Calculations on BiSbSTe$_{2}$ in R3m (+2% biaxial strain in the (0001) plane, other dimensions held) with r2SCAN+D4 yield a calculated E$_{g}$ of 0.94 eV.
In experiments on Al0.5In0.5N (alloy, wurtzite, P63mc), the optical gap is 2.56 eV (film, sputtered on sapphire, degenerate n-type 10^20-10^21 cm-3, Burstein-Moss shifted). Calculations on InAlN2 in P3m1 with GW (G0W0@PBE) yield a calculated E$_{g}$ of 1.90 eV.
Calculations on SrGeMoO$_{6}$ in P312 (-1.5% biaxial strain in the (11-20) plane) with HSE06@PBE yield a calculated E$_{g}$ of 3.66 eV.
Calculations on AuYNa$_{2}$Cl$_{6}$ in Fm$\bar{3}$m (at 4 GPa) with HSE yield a calculated E$_{g}$ of 2.97 eV.
With LAK, we obtain for Mn3SeO6 in R3 (on the lattice of Mn3TeO6) a calculated E$_{g}$ of 0.90 eV.
Calculations on ReSTe in F-43m (-0.75% biaxial strain in the (001) plane) with HSE06@PBE yield a calculated E$_{g}$ of 0.54 eV.
Calculations on AlB$_{3}$N$_{4}$ in Imm2 with r2SCAN+D3(BJ)-ATM yield a calculated E$_{g}$ of 2.85 eV.
Calculations on GaAl$_{7}$N$_{4}$P$_{4}$ in Pm with HSE (remark: doubtful: the step to a band edge, which was taken from another method's bands, may not hold here) yield a calculated E$_{g}$ of 0.37 eV.
With GGA-PBEsol, we obtain for B20 cobalt monosilicide in P2$_{1}$3 (+2.4% biaxial strain in the (111) plane, other dimensions held) a calculated E$_{g}$ of 0.00 eV.
Calculations on GaAlNAs in P3m1 (-1% biaxial strain in the (0001) plane) with LDA yield a calculated E$_{g}$ of 0.00 eV.
In the lab, CsCdBr3 (P63/mmc) shows an optical gap of 4.1 eV (experimental value quoted from earlier work). Calculations on cubic perovskite cesium cadmium bromide with HSE yield a calculated E$_{g}$ of 1.91 eV.
Calculations on Al$_{4}$SbAs$_{3}$ in P$\bar{4}$3m (+3% uniaxial strain along [001], other dimensions held) with HSE yield a calculated E$_{g}$ of 1.33 eV.
With HSEsol, we obtain for HgAu$_{2}$SiTe$_{4}$ in I$\bar{4}$2m a calculated E$_{g}$ of 0.00 eV.
In the lab, ZnS (phase not stated) shows a band gap of 3.68 eV (300 K, direct). With PBEsol+D3(BJ), we obtain for 10H-zinc sulfide a calculated E$_{g}$ of 2.17 eV.
In experiments on unstrained CaTiO3 (perovskite), the band gap is 3.5 eV (approximate value). Calculations on tetragonal calcium titanate in I4/mcm (-2% uniaxial strain along [110]) with GLLB-SC yield a calculated E$_{g}$ of 4.47 eV.
With GGA-PBEsol, we obtain for SnGe3O8 in Immm (-2.4% uniaxial strain along [010]) a calculated E$_{g}$ of 1.33 eV.